With DFT-LDA, we obtain for Zn2BiBr [R3m] (remark: without LO-TO splitting) a maximum zone-center phonon frequency (no LO-TO splitting) of 210 1/cm.
Calculations on HfGe3Si2N8 [C2] with PET-MAD-S 1.6 (machine-learned potential) (remark: without LO-TO splitting) yield a maximum zone-center phonon frequency (no LO-TO splitting) of 934 1/cm.
With PET-OMat-S (machine-learned potential), we obtain for TaMo5N6 [P-6m2] (remark: without LO-TO splitting) a maximum zone-center phonon frequency (no LO-TO splitting) of 579 1/cm.
With PET-MAD-S 1.6 (machine-learned potential), we obtain for CaW6O18 [P6/mmm] (remark: without LO-TO splitting) a maximum zone-center phonon frequency (no LO-TO splitting) of 941 1/cm.
With DFT (r2SCAN), we obtain for Li2MgSn [P4/mmm] (remark: without LO-TO splitting) a maximum zone-center phonon frequency (no LO-TO splitting) of 364 1/cm.
Calculations on NbCoPb [F-43m] (under biaxial strain of +4.5% in the (110) plane) with PET-OMAD-S (machine-learned potential) (remark: without LO-TO splitting) yield a maximum zone-center phonon frequency (no LO-TO splitting) of 229 1/cm.
With DFT (PBEsol), we obtain for Mg2CdZn2O5 [Imm2] (remark: without LO-TO splitting) a maximum zone-center phonon frequency (no LO-TO splitting) of 588 1/cm.
With PET-OMat-S (machine-learned potential), we obtain for Cd2Hg2ZnTe5 [Imm2] (remark: without LO-TO splitting) a maximum zone-center phonon frequency (no LO-TO splitting) of 165 1/cm.
Calculations on AlNbMo2 [Fm-3m] with MACE-MPA-0 (machine-learned potential) (remark: without LO-TO splitting) yield a maximum zone-center phonon frequency (no LO-TO splitting) of 246 1/cm.
With DFT (PBEsol), we obtain for Cd2GeSiO6 [R3] (remark: without LO-TO splitting) a maximum zone-center phonon frequency (no LO-TO splitting) of 716 1/cm.
Calculations on TiWAl6 [P4/mmm] (-0.8% biaxial strain in the (001) plane) with DFT (PBE) (remark: without LO-TO splitting) yield a maximum zone-center phonon frequency (no LO-TO splitting) of 375 1/cm.
With PBE+D3(BJ), we obtain for NaHF2 [R-3m] (ε_[0001] = -3.6%, uniaxial) (remark: doubtful; without LO-TO splitting) a maximum zone-center phonon frequency (no LO-TO splitting) of 1695 1/cm. Measurements on unstrained NaHF2 (R-3m) find a highest zone-centre phonon of 1500 cm⁻¹ (A2u, HF2 asymmetric stretch, broad band, vibrational and neutron spectroscopy).
Calculations on ordered In0.25Ga0.75N [P3m1] with PET-OMat-S (machine-learned potential) (remark: without LO-TO splitting) yield a maximum zone-center phonon frequency (no LO-TO splitting) of 682 1/cm.
With DFT (PBE), we obtain for Hg [P6/mmm] (remark: without LO-TO splitting) a maximum zone-center phonon frequency (no LO-TO splitting) of 50 1/cm.
Calculations on rocksalt InTe (at a pressure of 3 GPa) with PBE+D3 (remark: without LO-TO splitting) yield a maximum zone-center phonon frequency (no LO-TO splitting) of 99 1/cm.
With optB88-vdW, we obtain for a sheet of GeSb2SeTe3 (+4% biaxial strain in its plane) (remark: without LO-TO splitting) a maximum zone-center phonon frequency (no LO-TO splitting) of 158 1/cm.
Calculations on Au5Cl4Br [I4/mmm] with DFT (PBEsol) (remark: without LO-TO splitting) yield a maximum zone-center phonon frequency (no LO-TO splitting) of 274 1/cm.
With SevenNet-0+D3(BJ) (machine-learned potential), we obtain for Sr2InTaO6 [P4/mmm] (remark: without LO-TO splitting) a maximum zone-center phonon frequency (no LO-TO splitting) of 798 1/cm.
With DFT (PBEsol), we obtain for Mg2ZnO3 [P-3m1] (-1.5% axial strain along [0001] at fixed cross-section) (remark: without LO-TO splitting) a maximum zone-center phonon frequency (no LO-TO splitting) of 624 1/cm.
Calculations on HfZn3 [Pm-3m] with PET-OMAD-S (machine-learned potential) (remark: without LO-TO splitting) yield a maximum zone-center phonon frequency (no LO-TO splitting) of 165 1/cm.
Calculations on RbCsPtI6 [F-43m] with DFT (PBEsol) (remark: without LO-TO splitting) yield a maximum zone-center phonon frequency (no LO-TO splitting) of 183 1/cm.
Calculations on TaSiC2 [P3m1] with PET-OMat-S (machine-learned potential) (remark: without LO-TO splitting) yield a maximum zone-center phonon frequency (no LO-TO splitting) of 776 1/cm.
Calculations on ZrSiO4 [F-43m] (-1.5% biaxial strain in the (110) plane) with DFT (PBEsol) (remark: without LO-TO splitting) yield a maximum zone-center phonon frequency (no LO-TO splitting) of 1060 1/cm. In the lab, unstrained ZrSiO4 (zircon, tetragonal, I41/amd) shows a highest zone-centre phonon of 1008 cm⁻¹ (Raman spectroscopy).
Calculations on rutile SnO2 with BLYP (remark: without LO-TO splitting) yield a maximum zone-center phonon frequency (no LO-TO splitting) of 667 1/cm. In experiments on it, the highest zone-centre phonon is 773 cm⁻¹ (rutile (cassiterite), Raman).